First-principles data

| compound | symmetry | system | theory | remark | result | observed |
|---|---|---|---|---|---|---|
| YNi2Ga (101) | Pnma | treated as non-magnetic | r2SCAN+rVV10 | - | workfunction 3.1 eV | - |
| Tl2ZnSnS4 | I-42m | - | r2SCAN+rVV10 | - | minimum anti-site pair energy 0.49 eV | - |
| GaRuO4 (100) | P2/c | - | r²SCAN | may be polar | specific surface energy 2.0 J/m^2 | - |
| Ca12V7MoO32 | P1 | - | r²SCAN | - | bulk modulus 92 GPa | - |
| Cu2ZnIn2S5 | Cm | - | r²SCAN | - | net spin moment 0.0 μ_B/atom | - |
| Sr7RhRu8F48 | P1 | - | r2SCANh | - | heat of formation -2.8 eV/atom | - |
| Ba16Co15CrO48 | P-1 | - | r2SCAN+U | - | rigidity modulus 29 GPa; E-modulus 80 GPa | - |
| hafnium monoboride | R-3m | - | r²SCAN | - | rigidity modulus 117 GPa; E-modulus 289 GPa | - |
| Cu10Hg3Zn2Sn5S20 | C2 | Au incorporated on the Cu sublattice | the study of a defect (r2SCAN, against HSE06's band edges) | - | defect formation energy (DFE) with EF at the center of the band gap, under defect-favoring growth conditions 0.66 eV | - |
| ZnMnCl4 | Cmcm | - | r2SCAN+U+rVV10 | - | cell volume per atom 23 Å^3/atom | - |
| Lu11HfSb3SiO28 | C2/m | - | HSEsol | - | heat of formation -3.2 eV/atom | - |
| schafarzikite-type MgSb2O4 (100) | - | - | r²SCAN | - | specific surface energy 0.5 J/m^2 | - |
| Pb4SeS3 | R-3m | - | HSE06 | - | calculated smallest direct band-gap energy Eg,dir 0.78 eV | - |
| Sc5O2 (100) | C2/c | - | r²SCAN | - | specific surface energy 1.4 J/m^2 | - |
| MnAl4 | I4/m | - | r²SCAN | - | root mean square Fermi velocity 4.31 10⁵ m/s; ħω_p,a 3.66 eV; Drude plasma frequency for E ∥ b 3.66 eV; c-axis plasma frequency 4.39 eV | - |
| Mn5Sn7 (110) | I4mm | - | r²SCAN | - | specific surface energy 0.8 J/m^2 | - |
| Ti3Ge2 | P4/mbm | - | r²SCAN | - | average formation energy E_f for a vacancy set 2.27 eV | - |
| LuMgCrS4 | Imma | - | r2SCAN+rVV10 | - | net spin moment 0.0 μ_B/atom | - |
| Zn4Cr3Mo(P2O7)4 | P1 | - | r2SCAN+U | - | bulk modulus 114 GPa | - |
| calcium nitride | Ia-3 | - | r2SCAN+rVV10 | - | surface energy of the most stable (001) termination 1.253 J/m^2; WF of the (001) termination with the lowest surface energy 3.10 eV | - |
| Co16InSi15 | Fm-3m | - | r²SCAN | - | bulk modulus 222 GPa | - |
| Zr2IrAl3 | P63/mmc | - | r²SCAN | - | largest local moment 0.38 μB; magnetisation μ0M 0.16 T; Fermi-level spin polarization magnitude 31 %; energy gain of the FM state over the most stable alternative spin configuration 16 meV per magnetic atom | - |
| BaMo6Te3S3 | P-6 | - | r2SCAN+rVV10 | - | ρ 6.14 g/cm³; ΔE vs. competing phases 24 meV per atom; atomization energy per atom 4.98 eV/atom; total density of states (TDOS) at EF 0.01 per eV per atom | - |
| Sr17Cu18AuP18 | C2 | - | r²SCAN | - | cell volume per atom 21 Å^3/atom | - |
| K2ThO3 | C2/c | - | HSE06 | - | calculated energy band gap 5.4 eV | - |
| thorium nitride chloride | P4/nmm | - | HSE06 | - | calculated energy band gap 3.5 eV | band gap = 3.79 eV (UV-vis diffuse reflectance) |
| Zr2Co2Zn | Immm | - | BEEF-vdW | - | ρ 7.56 g/cm³; ΔE vs. competing phases 10 meV per atom; total density of states (TDOS) at EF 1.01 per eV per atom | - |
| Li24RhNb7O32 | Cm | - | r²SCAN | the magnetic order is undecided | net spin moment 0.0 μ_B/atom | - |
| CaZn7O8 | Cm | - | HSE06 | - | calculated energy band gap 2.8 eV | - |
| La3Fe5O12 (110) | Ia-3d | - | the study of adsorption in HSE06 (starting from r2SCAN's structures) | - | adsorption energy E_ads of OH calculated with the HSE06 hybrid functional -0.39 eV | - |
| rhombohedral C60 polymer (carbon) | - | substitutional B | the study of a defect (r2SCAN+rVV10, along one configuration coordinate) | - | acceptor emission bandwidth at RT 0.16 eV | - |
| MgIrGa | Pnma | - | r²SCAN | - | rigidity modulus 32 GPa; E-modulus 88 GPa | - |